DFT results

| formula | space group | system | functional | remark | result | observed |
|---|---|---|---|---|---|---|
| tetragonal SnKCsCl6 | I-4m2, tetragonal | - | HSE06@PBE | - | calculated band-gap energy 3.88 eV | - |
| trigonal Sn2NbS6 | P-3m1, trigonal | - | rVV10 | - | D(E) averaged from about 0.2 eV below to about 0.2 eV above EF 0.298 states/eV per atom | - |
| orthorhombic titanium monosilicide (TiSi) | Cmmm, orthorhombic | biaxially strained by -1% in the (001) plane | SCAN | - | D(E) averaged from about 0.2 eV below to about 0.2 eV above EF 0.543 states/eV per atom; E(ε) − E(0) 1.768 meV/atom; mean in-plane stress σ∥ (positive = tensile) -1.833 GPa | - |
| BeCo | Pm-3m | - | DFT-PBE | - | D(E) averaged from about 0.2 eV below to about 0.2 eV above EF 0.942 states/eV per atom; ⟨vF⟩ 3.484 10⁵ m/s; spin polarization ratio near the Fermi energy -54.35 %; GH 119.5 GPa; Hill-averaged Young's modulus 298.4 GPa; single-crystal elastic constant C11 313.0 GPa | - |
| trigonal ordered SnS1.5Se0.5 | P3m1, trigonal | - | PBE+D3(BJ) | - | E_form -0.24 eV atom⁻¹ | - |
| tetragonal ordered Sn0.5Si0.5O2 | I-4m2, tetragonal | - | DFT-PBEsol | - | calculated band-gap energy 1.98 eV | - |
| CuAu I | - | +2% (001) biaxial strain, out-of-plane dimension fixed | EAM (force field) | doubtful: it relaxed to a cell whose proportions differ from the given one's by over 8% | E(ε) − E(0) 10.13 meV/atom; mean in-plane stress σ∥ (positive = tensile) 5.441 GPa | - |
| Mo4S3Se5 | P3m1 | +1.6% biaxial strain in the (0001) plane, other dimensions held | PBE+D3(BJ) | - | average nearest-neighbour interatomic distance 2.477 Å; shortest Mo–X distance (X in the first shell) 2.421 Å; distance from Mo to its farthest first-shell neighbor 2.537 Å | - |
| hexagonal CrZn2ScO5 | P63/mmc, hexagonal | - | PBE+U | - | E_form -2.44 eV atom⁻¹ | - |
| gamma-TiCu | P4/nmm | at 4 GPa | DFT-PBE | - | volumetric change -2.837 % | - |
| cubic HgCsBr3 | Pm-3m, cubic | - | DFT-HSE06 | - | calculated band-gap energy 0.00 eV | HgCsBr3 (trigonal noncentrosymmetric, P32): band gap 3.0 eV (powder, UV-vis diffuse reflectance) |
| monoclinic BiSb3SeTe5 | Cm, monoclinic | biaxially strained by -3% in the (100) plane | PBE+D3(BJ) | - | E(ε) − E(0) 13.19 meV/atom; mean in-plane stress σ∥ (positive = tensile) -2.288 GPa | - |